DFT results

We ran PBEsol+D3(BJ) on monoclinic As$_2$CsF$_8$K (space group C2) and found that its formation energy per atom is -2.41 eV per atom.
When orthorhombic Pb$_3$SeTe$_2$ (space group Pmmn) is calculated with rSCAN (remark: doubtful: it includes the strain energy of another functional's geometry), the formation energy per atom is -0.55 eV per atom.
We ran GGA-PBEsol on orthorhombic CdPb$_4$S$_5$ (space group Immm) and found that its formation energy per atom is -0.53 eV per atom.
We ran HSE on fluorite-type In$_2$Pt (remark: doubtful: it includes the strain energy of another functional's geometry) and found that its formation energy per atom is -0.63 eV per atom.
When Ba5Bi2O2 (space group C2/m) is calculated with HSE, the formation energy per atom is -1.73 eV per atom.
We ran GGA-PBEsol on trigonal Bi$_2$SY$_3$ (space group P$\bar{3}$m1) and found that its formation energy per atom is -1.30 eV per atom.
We ran mBEEF on tetragonal Ag$_2$Cu$_4$NiZn (space group P4/mmm) (remark: doubtful: it includes the strain energy of another functional's geometry) and found that its formation energy per atom is 0.07 eV per atom.
When triclinic CdMgO$_5$Zn$_3$ (space group P1) is calculated with r²SCAN, the formation energy per atom is -1.80 eV per atom.
We ran r2SCAN+D3(BJ) on monoclinic MoS$_3$SeTa (space group Cm) and found that its formation energy per atom is -1.07 eV per atom.
We ran LDA on TiCo3Al2 (space group P4/mmm) (remark: doubtful: it includes the strain energy of another functional's geometry) and found that its formation energy per atom is -0.62 eV per atom.
When monoclinic CGe$_4$ (space group C2/m) is calculated with r²SCAN, the formation energy per atom is 0.37 eV per atom.
We ran r²SCAN on cubic FePd$_4$Zr (space group F$\bar{4}$3m) and found that its formation energy per atom is -0.22 eV per atom.
We ran HSE on orthorhombic NaFeF$_3$ (sodium iron trifluoride) (space group Pnma) and found that its formation energy per atom is -2.70 eV per atom.
We ran PET-OMAD-S (machine-learned potential) on tetragonal InIr$_4$Sc$_5$ (space group P4/mmm) and found that its formation energy per atom is -0.91 eV per atom.
We ran GGA-PBEsol on Sr4AsP3F4 (space group Cm) (remark: doubtful: it relaxed to a cell whose proportions differ from the given one's by over 8%) and found that its formation energy per atom is -2.36 eV per atom.
As measured, BaSO4 (Pnma) has a formation enthalpy of -1460 kJ/mol (high-temperature oxide melt solution calorimetry). We ran r2SCAN+D3(BJ) on BaSO4 (space group Pnma) and found that its formation energy per atom is -2.52 eV per atom.